First-principles data

We ran SCAN on Bi2O2Se [I4/mmm] (+0.8% biaxial strain in the (110) plane) (remark: doubtful: it includes the strain energy of another functional's geometry) and found that its E_strained − E_unstrained is -0.660 meV atom⁻¹.
We ran DFT-PBEsol on ordered Nb0.5Ta0.5Si [Pmm2] and found that its longest center-to-vertex distance in the Ta coordination polyhedron is 3.237 Å.
As measured, TiAu (Pm-3m) has a volume of 17.23 Å³/atom (diffraction). When CsCl-type TiAu is calculated with PW91, the volume per atom is 17.6 Å³ per atom.
We ran DFT-HSE06 on a two-dimensional (2D) nanosheet of ZrSnS4 and found that its VBM depth below vacuum is 7.13 eV.
Measurements on Ga0.25Al0.75As (alloy, F-43m) find a smallest direct gap of 2.42 eV (300 K, Schottky barrier photoresponse). When ordered Ga0.25Al0.75As [R3m] is calculated with DFT-PBE, the computed E_g^dir is 1.062 eV.
When Ti3NiSi4 [Pmm2] (8 GPa) is calculated with AM05, the near-Fermi-level density of states (DOS, window half-width ≈ 0.2 eV) is 0.566 states/eV per atom.
When Ti2CoCu [P4/mmm] is calculated with MACE-MPA-0 (machine-learned potential), the single-crystal elastic constant C44 is 29.25 GPa, the Poisson's ratio (Voigt–Reuss–Hill average) is 0.424, the speed of sound (longitudinal, polycrystalline) is 4.956 km/s, the polycrystalline transverse sound velocity is 1.796 km/s and the Debye temperature from elastic constants is 252.8 K.
In experiments on unstrained GaAs (F-43m), the highest zone-centre phonon is 267.5 cm⁻¹ (zone-centre TO phonon). We ran DFT-PBEsol on GaAs (applied [110]–[001] shear of +6.75%) (remark: without LO-TO splitting) and found that its top zone-centre optical mode is 275 cm-1.
We ran DFT-PBEsol on PtPdSi2 [Pmn2_1] and found that its near-Fermi-level density of states (DOS, window half-width ≈ 0.2 eV) is 0.231 states/eV per atom.
When KLi2AuO2 [I4mm] (+1% uniaxial strain along [110]) is calculated with SevenNet-0 (machine-learned potential), the E_strained − E_unstrained is 0.309 meV atom⁻¹ and the σ_uniaxial (tensile > 0) is 0.639 GPa.
We ran DFT (LDA) on Cd2SnGeO6 [R3] (remark: doubtful) and found that its direction-averaged hole mass m_h (harmonic mean) is 2.398 mₑ.
As measured, unstrained TlI (Pm-3m) has a volume of 36.99 Å³/atom (diffraction). When TlI [Fm-3m] ((001) plane strained biaxially by +0.5%) is calculated with DFT-PBE, the volume per atom is 45.6 Å³ per atom.